SrCa3O4 (Pm-3m); HSE06; κ<sub>L</sub> along a at 300 K (HSE06, BTE): 10.50 W/m-K; lattice thermal conductivity κ<sub>b</sub> at 300 K from HSE06 BTE calculations: 10.50 W/m-K; c-axis κ<sub>l</sub> at T = 300 K obtained by solving the BTE at the HSE06 level: 10.50 W/m-K; phonon mean free path at which the normalized cumulative κ<sub>L</sub> reaches 0.5 (BTE with HSE06, T = 300 K): 57.5 nm; mean lattice contribution to the thermal conductivity at 300 K with all elements monoisotopic (Boltzmann equation, HSE06): 10.57 W/m-K; HSE06-BTE ratio of four-phonon to total scattering for heat-conducting modes at T = 300 K: 9.5 %
MgCu2-type ZrFe<sub>2</sub>; r2SCAN; modulus of elasticity in shear: 85 GPa; Young modulus: 210 GPa [experimental value: shear modulus 75.6 GPa (C15 Laves, polycrystal, corrected for porosity, ultrasonic pulse-echo), Young's modulus 186 GPa (polycrystal, sound velocities)]
monoclinic Ag<sub>2</sub>BeGeO<sub>4</sub> (Pc); HSE06; calculated E<sub>g</sub> (direct): 2.48 eV
trigonal Fe<sub>5</sub>Si(10-13) (P-3m1); r2SCAN; work function Φ: 4.05 eV
orthorhombic Zr<sub>2</sub>NbC<sub>3</sub> (Pnma); r2SCAN; r2SCAN plasma frequency: 4.56 eV; line resistivity at 8 nm linewidth and 300 K (square cross-section, r2SCAN): 42.4 micro-ohm cm; ρ<sub>ph</sub>(77 K) from Ziman's formula with r2SCAN: 3.19 micro-ohm cm; Drude relaxation time at 300 K (r2SCAN): 7.2 fs; r2SCAN relative temperature coefficient of the electron-phonon resistivity, d(ln ρ)/dT, at 300 K: 0.442 % per K; maximum-to-minimum directional resistivity ratio from the r²SCAN functional: 1.14
orthorhombic BaAuSn(110) (Imm2); r2SCAN; surface energy σ: 0.67 J m-2
melilite-type Ca<sub>2</sub>ZnGe<sub>2</sub>O<sub>7</sub>; HSE06; calculated bandgap energy: 4.92 eV
orthorhombic HoFeC<sub>2</sub> (Amm2); r2SCAN (remark: 4f moments left out); max. atomic moment: 1.66 μ_B; magnetization: 0.00 T; unsigned degree of spin polarisation at E<sub>F</sub>: 0.00 %; energy of the lowest non-ferromagnetic order relative to the ferromagnetic state: -17 meV per magnetic atom
perovskite RbMnF3 (Pm-3m); Meep, on r²SCAN+rVV10 with the gap of HSE06; wire-grid polarisation extinction ratio for 193 nm light: 0.5 dB; optical transmission through the wire-grid polarizer (WGP) at 193 nm: 93 %
monoclinic PbTi<sub>2</sub>O<sub>6</sub> (C2/m); HSE06; calculated bandgap energy: 2.23 eV
cubic ordered Mg<sub>0.75</sub>Hg<sub>0.25</sub>Te (P-43m); r2SCAN; κ<sub>L</sub> along a at 300 K (BTE, r2SCAN): 2.50 W/m-K; component of the lattice thermal conductivity tensor along b at 300 K (DFT-r2SCAN, BTE): 2.50 W/m-K; κ<sub>ph</sub> ∥ c (300 K, BTE, r2SCAN): 2.50 W/m-K; phonon mean-free-path at a normalised accumulated thermal conductivity of 0.5 at 300 K (Peierls–Boltzmann equation, r²SCAN): 26.7 nm; directionally averaged lattice thermal conductivity κ<sub>l</sub> at 300 K for a monoisotopic composition (Peierls–Boltzmann equation, r2SCAN): 2.55 W/m-K; four-phonon contribution to the total scattering rate of heat-carrying phonons at 300 K (BTE, r2SCAN): 24.9 %
SrBi4Ti4O15 (Cmcm); Meep, on r²SCAN with the gap of HSE06; flat-lens zone efficiency η under 532 nm illumination: 58.4 %
orthorhombic ordered Sr<sub>0.5</sub>Ca<sub>0.5</sub>Zn (Pmc2<sub>1</sub>); Meep, on r²SCAN; wire-grid polarisation extinction ratio for 365 nm light: 10.4 dB; optical transmission through the wire-grid polarizer (WGP) at 365 nm: 53 %
tetragonal Hf<sub>4</sub>CN (I4<sub>1</sub>md); r2SCAN; average volume per atom: 15.8 Å³ per atom
rhombohedral Sc<sub>4</sub>Zn<sub>3</sub>Ga (R-3m); r2SCAN; bulk elastic modulus: 84 GPa
orthorhombic ordered Mg<sub>0.4</sub>Cd<sub>0.2</sub>Zn<sub>0.4</sub>Se (Imm2), temperature: 300, grain: 20, mass of: Mg, mass: 112.4; Boltzmann equation in r²SCAN, with Mg's mass set to 112.4; relative coherence contribution to the lattice thermal conductivity at 300 K (BTE, r2SCAN, one element's mass changed): 2.42 %; relative weight of four-phonon processes in the scattering of heat-conducting phonons at 300 K after changing the mass of one atomic species (r2SCAN Boltzmann transport): 14.2 %; phonon mean free path at 50% cumulative lattice thermal conductivity at 300 K (BTE, r2SCAN, one element's mass changed): 120.5 nm; κ<sub>ph</sub>,a (300 K, r2SCAN BTE, modified mass for one atomic species): 8.09 W/m-K; b-axis lattice thermal conductivity at 300 K (BTE, r2SCAN) with the atomic mass of one element changed: 5.88 W/m-K; c-axis lattice thermal conductivity at 300 K from the Boltzmann transport equation in r2SCAN with the atomic mass of one element altered: 7.57 W/m-K
cubic Cd<sub>6</sub>PtO<sub>8</sub> (Fm-3m); HSE06; calculated E<sub>g</sub> (direct): 1.14 eV; calculated band-gap energy (incl. SOC): 0.96 eV
hexagonal Sc<sub>5</sub>Si<sub>3</sub> (P6<sub>3</sub>/mcm); r2SCAN; volumetric mass density: 3.27 g/cc; energy relative to the most stable decomposition products: -90 meV per atom; energy of cohesion: 5.08 eV atom⁻¹; electronic density of states at the Fermi level N(E<sub>F</sub>): 0.60 per eV per atom [experimental value: density 3.299 g/cm³ (X-ray)]
tetragonal SnBi (I-4m2); r²SCAN+rVV10; heat of formation: 0.09 eV atom⁻¹
tetradymite-type Bi2Te2Se (R-3m); r²SCAN+D4; κ<sub>L</sub> along a at 300 K (BTE, r2SCAN): 2.39 W/m-K; component of the lattice thermal conductivity tensor along b at 300 K (DFT-r2SCAN, BTE): 2.39 W/m-K; κ<sub>ph</sub> ∥ c (300 K, BTE, r2SCAN): 0.65 W/m-K; four-phonon contribution to the total scattering rate of heat-carrying phonons at 300 K (BTE, r2SCAN): 8.0 %; phonon mean-free-path at a normalised accumulated thermal conductivity of 0.5 at 300 K (Peierls–Boltzmann equation, r²SCAN): 44.7 nm; directionally averaged lattice thermal conductivity κ<sub>l</sub> at 300 K for a monoisotopic composition (Peierls–Boltzmann equation, r2SCAN): 1.82 W/m-K [experimental value: thermal conductivity 1.26 W/(m K) (in the basal plane, 300 K, less the electrons' part, lattice part), thermal conductivity 0.013 W/(cm K) (300 K, lattice part, n-type)]
tetragonal La<sub>4</sub>Ge<sub>2</sub>Bi(110) (I-42d); r2SCAN; surface energy σ: 0.87 J m-2
monoclinic AgV<sub>3</sub>O<sub>8</sub> (P2<sub>1</sub>/m); G₀W₀@r²SCAN; p-type Fermi surface complexity factor N<sub>v</sub>*K* from G0W0: 2.0; m<sub>h</sub>* (G0W0, lightest direction): 3.61 m_e; G0W0 hole effective mass along the heaviest direction: 39.1 m_e; assured Fermi surface complexity factor for holes from G0W0: 1.6; assured valence-band density of states effective mass in the G0W0 approximation: 7.69 m_e
orthorhombic Na<sub>2</sub>Sn<sub>2</sub>Se<sub>5</sub> (Pbca); r2SCAN; volumetric mass density: 4.33 g/cc; energy relative to the most stable decomposition products: 16 meV per atom; energy of cohesion: 3.12 eV atom⁻¹
rhombohedral Ta<sub>2</sub>V<sub>3</sub>Mn (R-3m); Ziman's formula (on r²SCAN's electron-phonon coupling, with PBEsol's spin-orbit correction); phonon-limited TCR at 300 K (r2SCAN, including any SOC correction): 0.401 % per K
orthorhombic NbVP (Pnma); r2SCAN; modulus of elasticity in shear: 122 GPa; Young modulus: 311 GPa
Sr3Ni4As4 (C2/m); PBEsol (remark: relaxed again into space group Immm); ρ(300 K) for 8 nm × 8 nm wire: 62.1 micro-ohm cm
monoclinic NiIn<sub>2</sub>GeO<sub>6</sub> (P2<sub>1</sub>/c); Meep, on r²SCAN+U with the gap of HSE06; WGP extinction ratio at λ = 248 nm: 6.7 dB; wire-grid pass-axis transmission (248 nm): 78 %
monoclinic BaCuCl<sub>3</sub> (P2<sub>1</sub>/c), temperature: 900, bands: hse06, doping: 19; Boltzmann transport with scattering in proportion to the density of states (r²SCAN's bands fitted to HSE06's, with spin-orbit coupling); Seebeck coefficient at 900 K and an electron concentration of 10¹⁹ cm⁻³ (scattering rate proportional to the DOS): -328 μV/K; p-type Seebeck coefficient S (10¹⁹ cm⁻³, 900 K, DOS-proportional scattering): 590 μV/K
tetragonal ordered CdTe<sub>0.5</sub>Se<sub>0.25</sub>S<sub>0.25</sub>(102) (I-42m); r²SCAN+rVV10; surface energy σ: 0.41 J m-2
zircon-type SmVO<sub>4</sub>; HSE06 (remark: 4f levels left out); calculated bandgap energy: 4.51 eV
orthorhombic Ti<sub>8</sub>Rh<sub>7</sub>Al<sub>15</sub> (Imm2); r2SCAN; heat of formation: -0.83 eV atom⁻¹
orthorhombic AgZn<sub>2</sub>InSe<sub>4</sub> (Pmn2<sub>1</sub>); at 0 K, r²SCAN+rVV10; maximum clamped Pockels coefficient r^S: 3.89 pm/V; largest product of refractive index cubed and clamped Pockels coefficient: 74.1 pm/V; constant-strain n³r normalised by the permittivity along the field for the most favourable direction: 7.31 pm/V